DFT results

Task: estimate the DFT (r2SCAN) result for monoclinic Al10Si2O19 (space group Pm).
Answer: electron effective mass for density of states calculations 0.65 m_0, conduction-band effective DOS at 300 K 1.3e+19 per cm³, spacing of the two lowest CBs 0.67 eV, mh 29 m_0, hole DOS mass mdh 17 m_0 and NV (300 K) 1.8e+21 per cm³

Q: What does r²SCAN + SOC give for monoclinic Rb2PbCd2Se4 (space group C2/m)?
A: The r²SCAN energy gap with spin-orbit interaction is 1.59 eV.

Task: estimate the DFT (r2SCAN) result for monoclinic LaHfZrN3 (space group P21/m).
Answer: ΔHf -1.76 eV/atom

Q: What does r²SCAN+U+rVV10 give for FeSn2F6 (space group P-1)?
A: The hole eff. mass (10° from [1−10]) is 43 m_0.

Task: estimate the DFT (r2SCAN) result for tetragonal TaRuPd2 (space group P4/mmm) (remark: metallic, and in good metals electrons carry most of the heat).
Answer: bulk/shear modulus ratio 2.08, longitudinal speed of sound 5.49 km/s, transverse speed of sound 2.97 km/s, average sound velocity 3.32 km/s, θD 401 K and minimum phonon thermal conductivity 1.1 W/(m·K)

Task: estimate the DFT (r2SCAN) result for ZrNbMo2 (space group P4/mmm).
Answer: ε2^inter(0.5 eV) 80, ε2^inter(0.75 eV) 53, ε2^inter(1 eV) 35, ε2^inter(1.25 eV) 31, ε2^inter(1.5 eV) 17 and ε2^inter(2 eV) 17

Q: What does hybrid DFT (HSE06) give for TaOsTe4 (space group Pmn21)?
A: The calculated Eg^SOC is 0.00 eV.

Task: estimate the DFT (r2SCAN) result for monoclinic U2W3Si4 (space group P21/c).
Answer: average QTAIM charge of U 1.24 e, average QTAIM charge of W 0.20 e and average QTAIM charge of Si -0.77 e

Task: estimate the r²SCAN+rVV10 result for orthorhombic ordered RbBr0.25Cl0.75 (space group Cmmm).
Answer: me* 0.42 m_0

Task: estimate the r²SCAN+U result for monoclinic LiFe(SeO4)Cl (space group P21/m).
Answer: ΔHf -1.36 eV/atom

Task: estimate the DFT (r2SCAN) result for SnP7 (space group P21/c).
Answer: hydrostatic pressure coefficient of the energy gap -67.2 meV/GPa, calculated dE_g/d ln V 1.94 eV, calculated volume deformation potential of the minimum direct band gap 2.66 eV and bulk modulus −V(∂P/∂V) 29.0 GPa

Task: estimate the DFT (r2SCAN) result for monoclinic Y2Zr3Ni4 (space group P21/c).
Answer: DOS at EF 0.86 per eV per atom

Q: What does DFT (r2SCAN) give for orthorhombic Ta11Ru (space group Immm)?
A: The elastic stiffness C11 is 308 GPa, the elastic stiffness C12 is 167 GPa, the elastic stiffness C13 is 171 GPa, the elastic stiffness C22 is 298 GPa, the elastic stiffness C23 is 169 GPa and the elastic stiffness C33 is 299 GPa.

Task: estimate the hybrid DFT (HSE06) result for triclinic FrAm(SO4)2 (space group P-1).
Answer: calculated band gap 3.41 eV

Task: estimate the r²SCAN+U result for monoclinic CuCoF5 (space group C2/c).
Answer: elastic stiffness C46 -8.7 GPa

Task: estimate the DFT (r2SCAN) result for tetragonal Mg9In2Al (space group P4/mmm).
Answer: width of the hyperbolic frequency range 0.00 eV and average interband ε₂ between 800 and 2500 nm 46

Task: estimate the DFT (r2SCAN) result for cubic Mg3Ni2In (space group Fd-3m).
Answer: small-sphere absorption in water over the 400–700 nm range 14 μm²/μm³ and small-sphere absorption in water over the 700–1350 nm range 4.1 μm²/μm³

Task: estimate the DFT (r2SCAN) result for cubic HfZrRuRh (space group F-43m).
Answer: bulk modulus 190 GPa

Task: estimate the DFT (r2SCAN) result for monoclinic La4NiS7 (space group C2/m).
Answer: volume per atom 24.7 Å³/atom

Q: What does DFT (r2SCAN) give for orthorhombic Mn5Fe (space group Cmmm)?
A: The ΔHf is 0.04 eV/atom.

Q: What does hybrid DFT (HSE06) give for orthorhombic Ag2Se (silver selenide) (space group Cmcm)?
A: The calculated band gap is 0.00 eV.
When Ag2Se (P212121) is measured, the band gap is 0.2 eV (polycrystal).

Q: What does r²SCAN + SOC give for monoclinic Ag3RuBr2F6 (space group C2/m)?
A: The magnetocrystalline anisotropy K is 0.25 MJ/m³ and the MAE is 0.34 meV per magnetic atom.

Q: What does DFT (r2SCAN) give for spinel CuCrTiS4 (space group Imma)?
A: The Cu 3d projected DOS at the Fermi level (states/eV per Cu atom) is 0.030, the Cr 3d projected DOS at the Fermi level (states/eV per Cr atom) is 0.006, the Ti 3d projected DOS at the Fermi level (states/eV per Ti atom) is 0.078 and the S 3p projected DOS at the Fermi level (states/eV per S atom) is 0.019.

Q: What does r²SCAN+rVV10 give for the 155Gd Mössbauer spectrum of TlGdZnSe3 (space group Cmcm)?
A: The Gd isomer shift relative to the SmPd3 source is 0.52 mm/s, the Mössbauer quadrupole coupling of gadolinium is 2.52 mm/s, the electric field gradient (EFG) Vzz at gadolinium nuclei is 5.73 ×10²¹ V/m² and the gadolinium electric field gradient (EFG) asymmetry parameter is 0.15.

Q: What does DFT (r2SCAN) give for orthorhombic Ba2SrCrN4 (space group Pmmn)?
A: The electric field gradient (EFG) Vzz at barium nuclei is 10.0 ×10²¹ V/m², the barium electric field gradient (EFG) asymmetry parameter is 0.48, the magnitude of the Ba quadrupole coupling constant is 57.3 MHz, the position of the highest-frequency peak in the barium NQR spectrum is 29.7 MHz, the electric field gradient (EFG) Vzz at strontium nuclei is -10.5 ×10²¹ V/m² and the strontium electric field gradient (EFG) asymmetry parameter is 0.20.

Q: What does r²SCAN+U give for cubic Co2Pt2O7 (space group Fd-3m)?
A: The electric field gradient (EFG) Vzz at cobalt nuclei is -3.27 ×10²¹ V/m², the cobalt electric field gradient (EFG) asymmetry parameter is 0.00, the magnitude of the Co quadrupole coupling constant is 33.3 MHz and the position of the highest-frequency peak in the cobalt NQR spectrum is 7.13 MHz.

Task: estimate the r²SCAN+rVV10 shifted to the HSE06 gap result for monoclinic C12H16Br2 (space group P21/c).
Answer: RI at 589 nm (along b) 1.75, principal refractive index at 589 nm (39° from a) 1.86 and index of refraction at 589 nm for light polarized 43° from the c-axis 2.06

Task: estimate the DFT (r2SCAN) result for trigonal Ba3Sc2PuO9 (space group P-3m1).
Answer: NV (300 K) 7.3e+19 per cm³, VB1–VB2 splitting in the spin channel of the VBM 0.86 eV and energy distance to the opposite-spin VBM 0.89 eV

Q: What does DFT (r2SCAN) give for monoclinic ordered Ba0.5Sr0.5SO3 (space group C2/c)?
A: The ΔHf is -2.32 eV/atom.

Task: estimate the DFT (r2SCAN) result for Y4Rh2Pt (space group R-3m).
Answer: average QTAIM charge of Y 1.57 e, average QTAIM charge of Rh -2.17 e and average QTAIM charge of Pt -1.93 e

Task: estimate the DFT (r2SCAN) result for V3Mo3Ge2 (space group R32).
Answer: number of electrons in occupied 3d states per V atom 4.0, EF-referenced center of mass of the occupied V 3d partial DOS -1.93 eV, number of electrons in occupied 4d states per Mo atom 5.4, EF-referenced center of mass of the occupied Mo 4d partial DOS -2.61 eV, number of electrons in occupied 4s states per Ge atom 1.3 and EF-referenced center of mass of the occupied Ge 4s partial DOS -9.98 eV

Task: estimate the hybrid DFT (HSE06) result for rhombohedral Ag5CuF8 (space group R3m).
Answer: largest sphere-integrated Cu moment magnitude 0.81 Bohr magnetons and largest sphere-integrated Ag moment magnitude 0.20 Bohr magnetons